First-principles data

When MgHfO3 (space group R3m, #160) is calculated with MACE-MPA-0 (machine-learned potential), the lowest optical-branch frequency at the BZ center (negative for an imaginary mode) is -65.75 1/cm. When K6NiO4 (space group P6_3mc, #186) is calculated with PBE+U, the volume per atom is 19.3 Å^3/atom. When Sc2In2AlN5 (space group I4mm, #107) is calculated with DFT (PBE) (remark: doubtful: the gap is so narrow that the bands may be inverted), the conduction-band effective mass is 0.28 m_e. We ran DFT (PBE) on VN (space group P63/mmc) and found that its N(E) within ~0.2 eV of EF is 0.402 states/eV per atom, its average vF is 2.611 10⁵ m/s and its total energy with respect to the NaCl-type structure is -86.14 meV/atom. When Cd3F2Br2Cl2 (space group Fmmm, #69) is calculated with DFT (PBEsol), the first-shell F bond distance (max.) is 2.116 angstrom. We ran r2SCAN meta-GGA on Ag2CuSn (space group P-6m2, #187) (P = 4 GPa) and found that its N(E) within ~0.2 eV of EF is 0.313 states/eV per atom. When NbV (space group Cmmm) (+0.75% shear strain between [100] and [001]) is calculated with DFT (PBE), the N(E) within ~0.2 eV of EF is 1.604 states/eV per atom, the average vF is 3.991 10⁵ m/s, the strain energy Es is 0.002 meV/atom and the stress in shear is 0.018 GPa. We ran PBEsol+U on γ-Ni2SiO4 (in the ferromagnetic phase) and found that its largest atomic spin magnetic moment is 1.784 μ_B. As measured, Ni2SiO4 (Pnma) has an ordered moment of 2.08 μB (for Ni, the larger of two sites' moments, at 2 K, by neutron diffraction, on a powder). We ran PET-OMat-S (machine-learned potential) on TaNbN2 (space group P3m1) (remark: without LO-TO splitting) and found that its highest phonon wavenumber at q = 0 (without LO–TO splitting) is 663 1/cm. When SrCaZr2O6 (space group P4/mmm) is calculated with rigid-ion Morse (force field), the volume per atom is 14.2 Å^3/atom. When ordered Si0.5Ge0.5 (space group Pm, #6) is calculated with DFT (PBEsol), the a is 6.804 angstrom, the length of lattice vector b is 3.930 angstrom, the c lattice constant is 6.805 angstrom, the ρ is 3.900 g/cm3, the mean nearest-neighbour distance is 2.385 angstrom and the β (conventional cell) is 109.5 deg. We ran DFT (PBEsol) on PbSi3C2Ge2 (space group P3m1, #156) and found that its N(E) within ~0.2 eV of EF is 0.219 states/eV per atom. When hexagonal close-packed Sr is calculated with PET-MAD-S 1.6 (machine-learned potential), the volume per atom is 57.2 Å^3/atom. Experimentally, Sr (Fm-3m) has a volume of 56.32 Å³/atom (diffraction). When ZrWO5 (space group I4mm) is calculated with DFT (PBEsol), the calculated band gap Eg is 1.38 eV. We ran DFT (PBE) on Ti3Bi (space group P6_3/mmc, #194) (ε_biax = +1% in the (0001) plane) and found that its a is 6.061 angstrom, its c lattice constant is 4.792 angstrom, its ρ is 7.681 g/cm3, its mean nearest-neighbour distance is 2.903 angstrom, its min. Ti–1NN distance is 2.862 angstrom and its first-shell Ti bond distance (max.) is 3.199 angstrom. We ran r2SCAN meta-GGA on Sr2HfTiO6 (space group Fm-3m, #225) and found that its ρ is 6.406 g/cm3, its a is 8.020 angstrom and its shortest interatomic distance involving Ti is 1.953 angstrom. We ran PET-MAD-S 1.6 (machine-learned potential) on Nb2CN (space group Imm2, #44) and found that its volume per atom is 11.3 Å^3/atom. When B11 TiAg is calculated with WC, the volume per atom is 16.6 Å^3/atom. When TiAg (P4/mmm) is measured, the volume is 17.17 Å³/atom (diffraction). We ran DFT (PBE) on Mg3ZnS4 (space group Cm) and found that its mean S-site bond distance (CN = 4) is 2.440 angstrom. We ran GFN1-xTB (tight binding) on ordered Ge0.75Si0.25 (space group P6_3mc, #186) (ε_biax = -2.4% in the (0001) plane) and found that its volume per atom is 22.9 Å^3/atom. When tetragonal BaO2 (under uniaxial strain of +2% in the [100] direction) is calculated with DFT (PBEsol) (remark: without LO-TO splitting), the highest phonon wavenumber at q = 0 (without LO–TO splitting) is 920 1/cm. Experimentally, unstrained BaO2 (I4/mmm) has a highest zone-centre phonon of 843 cm⁻¹ (powder, Raman). We ran GW (G0W0 from PBEsol) on LiNbO2 (space group P6_3/mmc, #194) (ε_biax = +1% in the (0001) plane) and found that its calculated smallest direct gap is 2.352 eV. We ran DFT (PBEsol) on FeNiP2Br2 (space group Pm, #6) and found that its min. P–1NN distance is 2.153 angstrom and its first-shell P bond distance (max.) is 2.204 angstrom. When In (space group Im-3m, #229) is calculated with r²SCAN+D3(BJ), the volume per atom is 25.7 Å^3/atom. In the lab, In (I4/mmm) shows a volume of 26.14 Å³/atom (diffraction). We ran MACE-MPA-0 (machine-learned potential) on MgHg4S5 (space group R3m) (remark: without LO-TO splitting) and found that its highest phonon wavenumber at q = 0 (without LO–TO splitting) is 319 1/cm. When Na6InAuS4 (space group R-3, #148) is calculated with DFT (PBE) (remark: doubtful: it includes the strain energy of another functional's geometry), the formation energy is -0.76 eV per atom. We ran DFT (PBE) on Au (space group Fm-3m, #225) and found that its a is 4.155 angstrom, its ρ is 18.23 g/cm3 and its mean nearest-neighbour distance is 2.938 angstrom. Measurements on it find a = 4.079 Å (fcc, 298 K, X-ray diffraction) and a density of 19.3 g/cm³ (fc cubic, 293 K). When PbCl2 (space group Cmce) is calculated with rev-vdW-DF2, the volume per atom is 31.7 Å^3/atom. When PbCl2 (Pnma) is measured, the volume is 25.91 Å³/atom (diffraction). When LaBiAl2O6 (space group R32, #155) (ε_biax = +2% in the (0001) plane) is calculated with r²SCAN+D3(BJ)-ATM, the strain energy Es is 12.04 meV/atom and the average in-plane normal stress (+ tensile, − compressive) is 8.685 GPa. When LaGdO2Te (space group P3m1, #156) is calculated with PW91, the magnetic moment is 1.40 μB/atom. We ran PET-OMat-S (machine-learned potential) on CoNi2Al3 (space group P2/m, #10) and found that its shear modulus (VRH average) is 69.53 GPa, its E_VRH is 182.2 GPa, its max. Γ phonon freq. (computed cell) is 357.8 1/cm and its relative energy vs. P21/m ordering is 1.602 meV/atom. When MnVAs2 (space group P-3m1) (on the lattice of MnVSb2) is calculated with r2SCAN meta-GGA, the magnetic moment is 1.50 μB/atom.